We ran PBE on rock-salt ZrN (Fm-3m) (remark: without LO-TO splitting) and found that its highest Γ-point phonon frequency is 475 1/cm.

We ran LDA on LaLiO6Ru2 (P4/mmm) and found that its electronic density of states near the Fermi level (within about 0.2 eV) is 0.743 states/eV per atom and its largest on-site spin moment is 0.002 μ_B.

We ran PBEsol on AgZn (P4/mmm) (+3% [110]/[001] shear strain) and found that its mean NN distance is 2.660 Å, its shortest Ag nearest-neighbour distance is 2.660 Å and its distance from Ag to its farthest first-shell neighbor is 2.737 Å.

When Hf3O8Sn (P3m1) (+1.6% biaxial (0001) strain at constant perpendicular cell length) is calculated with LDA, the directionally averaged hole effective mass (harmonic mean) is 1.691 m_0 and the average of the two in-plane principal stresses (tension taken as positive) is 2.966 GPa.

We ran r²SCAN on F6KMgMn (Imma) and found that its net magnetization is 0.00 μ_B/atom.

We ran PBE on Li2NiRh2Si2 (Pbam) and found that its volume is 13.5 Å³/atom.

We ran GW (G0W0 from PBEsol) on O6PbSrZr2 (Pmm2) ((010) plane strained biaxially by -1.6%) and found that its computed bandgap is 4.37 eV.

When Ga2SSe2 (P3m1) (P = 3 GPa) is calculated with LDA+SOC, the electronic density of states near the Fermi level (within about 0.2 eV) is 0.307 states/eV per atom.

When B2 AlIr (Pm-3m) is calculated with PET-OMAD-S (machine-learned potential), the compression modulus is 227 GPa.

When SrSc2NiO5 (I4/mcm) is calculated with r²SCAN, the largest on-site spin moment is 1.520 μ_B.

We ran rSCAN on N2ScTi (P4/mmm) and found that its electronic density of states near the Fermi level (within about 0.2 eV) is 0.279 states/eV per atom and its mean Fermi speed is 6.748 10⁵ m/s.

We ran GW (G0W0 from PBE) on Na2SrGeS4 (I-42m) (+3% uniaxial strain along [001]) and found that its computed bandgap is 4.21 eV. When unstrained Na2SrGeS4 (R3c) is measured, the band gap is 3.8 eV (powder, optical absorption edge).